{"compound": "trigonal HIrS2", "space_group": "P3m1", "method": "PET-OMat-S (machine-learned potential)", "heat of formation [eV per atom]": -0.29}
{"compound": "Cu2O", "space_group": "Pn-3m", "system": "+1.5% uniaxial strain along [110]", "experiment": "unstrained Cu2O (Pn-3m): volume = 12.96 Å³/atom (diffraction)", "method": "r²SCAN", "volume [Å³ per atom]": 12.8}